Computed values

Crystal & Symmetry & Case & Theory & Remark & Calculated band gap [eV] & experiment \\
\hline
Sb2Se2S & Cm & - & rev-vdW-DF2 & - & 0.30 & Sb2Se2S (alloy, Pnma): band gap 1.25 eV (nanostructure, optical absorption) \\
AuAg4 & I4/mmm & - & MS-B86bl & - & 0.00 & - \\
Cd4HgS3Se2 & R3m & (010) surface, 8.4 Å film & PBEsol & - & 1.31 & - \\
CoNiAgAl3 & I4/mmm & - & r2SCAN & - & 0.00 & - \\
AuCuCs$_{2}$I$_{6}$ & I4/mmm, #139 & - & r2SCAN+D4 & - & 1.04 & - \\
Pb2SeTe & Pmmn & - & HSE12 & - & 1.01 & PbSe0.5Te0.5 (alloy, Fm-3m): band gap 0.3 eV (300 K, optical gap) \\
In$_{4}$AuNi$_{2}$ & R-3m, #166 & - & HSE12s & - & 0.00 & - \\
PtRh$_{3}$ (100) surface & I4/mmm, #139 & slab thickness = 5.7 Å & vdW-DF-C09 & - & 0.00 & - \\
HfAu5 & C2/m & - & r2SCAN & - & 0.00 & - \\
strontium nitride fluoride (001) surface & Fd-3m, #227 & slab thickness = 7.9 Å & HSE06 & - & 1.58 & - \\
Al$_{8}$Pd$_{6}$PtAgSr$_{4}$ & I-42m, #121 & - & WC & - & 0.00 & - \\
BiInCuCo (010) surface & Pmc2$_{1}$, #26 & slab thickness = 16.4 Å & HISS & - & 0.00 & - \\
VTaN & P3m1, #156 & - & HSE06 & - & 0.00 & - \\
MgGaAlSe2Te2 & C2 & - & HLE17 & - & 2.10 & - \\
TaTi$_{2}$ & - & (10-11) film, t ≈ 9 Å, outermost Ti atoms replaced with Zr & N12-SX & - & 0.00 & - \\
AcZn2VN4 & I-42m & - & HSE06 & - & 2.39 & - \\
gallium antimonide & P4$_{2}$/mnm, #136 & - & r2SCAN & - & 0.41 & GaSb (F-43m): band gap 0.8 eV (80 K, optical absorption edge) \\
ordered In$_{0.8}$Al$_{0.2}$P$_{0.4}$Sb$_{0.6}$ (100) surface & C2, #5 & slab thickness = 4.9 Å & PBEsol & doubtful: the gap is so narrow that the bands may be crossed or inverted & 0.03 & - \\
Ga$_{4}$Pt$_{4}$MgCaBa$_{2}$ & C2/m, #12 & - & r2SCAN & - & 0.00 & - \\
TaTiC$_{2}$ (10-10) surface & P-3m1, #164 & slab thickness = 6.3 Å & HSE06 & - & 0.00 & - \\
Ni$_{3}$Pt$_{2}$Co & P-3m1, #164 & - & HSE06 & - & 0.00 & - \\
RuCa$_{2}$H$_{6}$ (111) surface & Fm-3m, #225 & slab thickness = 4.1 Å & evGW0@r2SCAN & doubtful & 4.63 & - \\
Al$_{3}$Ca$_{2}$ (100) surface & Fdd2, #43 & slab thickness = 7.6 Å & HSE06 & - & 0.00 & - \\
Hf$_{8}$C$_{2}$N$_{3}$ (110) surface & C2/m, #12 & slab thickness = 11.0 Å & HSE06 & - & 0.00 & - \\